Simulation summary

r2SCAN gives L21 Rh2MnSb an atomic volume of 15 Å^3/atom.
BEEF-vdW predicts that Ni3In2 (space group P63/mmc) has an atomic volume of 16 Å^3/atom.
r2SCAN+D4 gives (PH4)(HF2) (space group Cmme) an atomic volume of 10 Å^3/atom.
r2SCAN predicts that Lu2HgF6 (space group Fm-3m) has an atomic volume of 18 Å^3/atom.
r2SCAN predicts that cubic perovskite SrCrO3 (space group Pm-3m) has an atomic volume of 11 Å^3/atom.
r2SCAN gives Mg2Zr7Pt (space group P4/mmm) an atomic volume of 22 Å^3/atom.
PBE gives Sb4Si3O12 (space group P-43m) an atomic volume of 26 Å^3/atom.
r2SCAN+rVV10 predicts that RbLuSn2Se6 (space group P1) has an atomic volume of 32 Å^3/atom.
Experimentally, MoS2 (R3m) has a volume of 17.68 Å³/atom (diffraction). PBE predicts that MoS2 (space group P63/mmc) has an atomic volume of 22 Å^3/atom.
r2SCAN gives Na4Hg3F13 (space group P-1) an atomic volume of 15 Å^3/atom.
As measured, ScZn (Pm-3m) has a volume of 18.80 Å³/atom (diffraction). r2SCAN predicts that B2 ScZn (space group Pm-3m) has an atomic volume of 18 Å^3/atom.
r2SCAN+rVV10 gives CsMn4As3 (space group P63/mmc) an atomic volume of 23 Å^3/atom.
r2SCAN predicts that Th5Sn3B (space group P63/mcm) has an atomic volume of 28 Å^3/atom.
r2SCAN gives As8P8Te4 (space group P-1) an atomic volume of 28 Å^3/atom.
r2SCAN gives Li6Tc4O17 (space group P1) (no spin) an atomic volume of 13 Å^3/atom.
r2SCAN gives Rb4CoS4 (space group P-421c) an atomic volume of 33 Å^3/atom.
r2SCAN predicts that Li2TiSe3 (space group C2/m) has an atomic volume of 19 Å^3/atom.
PBE gives K3Au3P2 (space group R-3m) an atomic volume of 28 Å^3/atom.
Experiment gives LiAlO2 (P41212) a volume of 10.43 Å³/atom (345 K, diffraction). r2SCAN gives lithium metaaluminate (LiAlO2) (space group Cccm) an atomic volume of 8 Å^3/atom.
r2SCAN+rVV10 gives AgPbSeF (space group R-3m) an atomic volume of 22 Å^3/atom.
LDA predicts that V2CoRu (space group Fm-3m) has an atomic volume of 12 Å^3/atom.
r2SCAN gives GdAu6Cd (space group Fm-3m) an atomic volume of 19 Å^3/atom.
r2SCAN+U+rVV10 predicts that MoHCl2 (space group Cmcm) has an atomic volume of 21 Å^3/atom.
r2SCAN+U predicts that RbVMoCl6 (space group P3m1) has an atomic volume of 30 Å^3/atom.
r2SCAN+U+rVV10 predicts that MnFeO2(OH)2 (space group P1) has an atomic volume of 9 Å^3/atom.
PBE gives Sc6NiSi3 (space group Amm2) an atomic volume of 19 Å^3/atom.
r2SCAN predicts that Sm2Zn6Sb7 (space group R-3m) has an atomic volume of 28 Å^3/atom.
HSE06 predicts that TlInF4 (space group Pmma) has an atomic volume of 17 Å^3/atom.
r2SCAN predicts that ordered Cs0.5Li0.5FeS2 (space group Cm) has an atomic volume of 28 Å^3/atom.
r2SCAN predicts that MgB2C4 (space group Cmcm) has an atomic volume of 7 Å^3/atom.
In experiments on TlBr (Pm-3m), the volume is 31.52 Å³/atom (diffraction). r2SCAN gives CsCl-type thallous bromide an atomic volume of 32 Å^3/atom.
r2SCAN+U gives Ca3Fe2O5Cl2 (space group I4/mmm) an atomic volume of 14 Å^3/atom.